DFT results

Crystal; Symmetry; System; observed; Functional; Remark; Result
CsSbF4; C2; -; CsSbF4 (Pbam): volume = 20.03 Å³/atom (diffraction); DFT (r2SCAN); -; volume 21.7 Å³ per atom
monoclinic TlAlPAs; No. 8; -; -; DFT (r2SCAN); -; volume 24.9 Å³ per atom
hexagonal Ca₃Ag₃BiP₂; No. 174; -; -; DFT-PBEsol; -; formation energy -0.69 eV per atom
trigonal Al₃NiRh; No. 156; -; -; hybrid DFT (HSE06); without LO-TO splitting; highest zone-center phonon frequency 372 cm⁻¹
rhombohedral Pt₂Te₃; No. 166; -; volume = 23.54 Å³/atom (diffraction); PET-OMat-S (machine-learned potential); -; volume 25.2 Å³ per atom
orthorhombic Na₂CdBr₄; No. 65; under uniaxial strain of -0.75% in the [001] direction; -; mTASK; -; median energy of the optical transitions 11.86 eV
Nb6PdGa; P-3; -; -; DFT (r2SCAN); -; "density of states within about 0.4 eV of the Fermi level 0.954 states/eV per atom; energy relative to the Pm-3 order -28.34 meV/atom"
monoclinic CrAsS₄; No. 12; C2 starting geometry; -; PBEsol+SOC; -; net magnetic moment 0.50 μB per atom
tetragonal Pd₄S; No. 114; -; formation enthalpy = -67 kJ/mol (298 K); SevenNet-l3i5 (machine-learned potential); -; formation energy -0.18 eV per atom
HfWO4; P-421m; -; -; DFT-PBEsol; -; density of states within about 0.4 eV of the Fermi level 0.381 states/eV per atom
tetragonal Fe₄CuAl₅; No. 123; -; -; WC; -; "density of states within about 0.2 eV of the Fermi level 0.896 states/eV per atom; spin polarisation near the Fermi level -51.35 %; largest spin moment on one atom 0.758 μB"
tetragonal Cs₅AuO₂S; No. 123; -; -; DFT (r2SCAN); -; volume 37.0 Å³ per atom
tetragonal LaAgAuGa₂; No. 129; keeping the LaRhAuGa₂ lattice; -; rVV10; -; theoretical band gap 0.00 eV
cubic CoPt₇; No. 225; -; -; DFT-PBEsol; -; "elastic constant C44 107.7 GPa; largest spin moment on one atom 2.087 μB; Poisson's ratio (Hill average) 0.352; longitudinal speed of sound in a polycrystal 4.436 km/s; transverse speed of sound in a polycrystal 2.118 km/s; elastic Debye temperature 290.2 K"
tetragonal Ti₃Pt₄Bi₄; No. 121; +1% (100) biaxial strain; -; GW (G0W0@HSE06); -; theoretical band gap 0.67 eV
Hf6MnAsP; P-6; spins alternating (10-11) planes; -; DFT-PBEsol; doubtful; "largest spin moment on one atom 0.000 μB; energy relative to the ferromagnetic start 18.89 meV per Mn atom"